First-principles data

| Formula | Space group | Case | experiment | Theory | Result |
|---|---|---|---|---|---|
| ZrAuAl | P63/mmc | -3% uniaxial strain along [11-20] | - | HSE | calculated bandgap 0.0 eV |
| TiIr | P4/mmm | - | volume 14.74 Å³/atom (diffraction) | GAM | atomic volume 15 Å^3/atom |
| AuAlS2 | C2/c | - | - | GW (G0W0@HSE06) | calculated minimum direct energy gap 2.146 eV |
| Ru2PdAl2 | Fmm2 | - | - | PET-OMat-S (machine-learned potential) | atomic volume 14 Å^3/atom |
| Ta6BSi2 | P-62m | - | - | LDA | calculated bandgap 0.0 eV |
| Ti2VAlC2 | P6_3mc | - | - | GGA-PBEsol | density of states within about 0.4 eV of the Fermi energy 0.404 states/eV per atom; shear modulus (VRH average) 141.3 GPa; modulus of elasticity (Hill average) 336.0 GPa; single-crystal elastic constant C11 373.9 GPa; single-crystal elastic constant C12 88.64 GPa; single-crystal elastic constant C13 92.17 GPa |
| 3R-TaSe2 | R3m | - | band gap 0 eV (a metal, no gap) | r²SCAN | calculated bandgap 0.0 eV |
| Ti2Sn | P6_3/mmc | - | volume 17.81 Å³/atom (diffraction) | PET-MAD-S 1.6 (machine-learned potential) | atomic volume 18 Å^3/atom |
| ZrPt2S2Te4 | P3m1 | at 1 GPa | - | r2SCAN+rVV10 | density of states within about 0.2 eV of the Fermi energy 0.387 states/eV per atom |
| half-Heusler LiZnP | - | at 6 GPa | LiZnP (half-Heusler, F-43m) at ambient pressure: band gap 2.04 eV | r²SCAN | calculated bandgap 1.4 eV |
| MoPtGe | P2_1/m | - | - | BEEF-vdW | density of states within about 0.2 eV of the Fermi energy 0.640 states/eV per atom |
| YTlSe2 | P6_3/mmc | - | - | GGA-PBEsol | single-crystal elastic constant C13 30.10 GPa; single-crystal elastic constant C33 81.26 GPa; single-crystal elastic constant C44 25.85 GPa; isotropic Poisson ratio (VRH) 0.270; longitudinal wave velocity of the polycrystalline aggregate 3.376 km s⁻¹; polycrystalline transverse sound velocity 1.895 km s⁻¹ |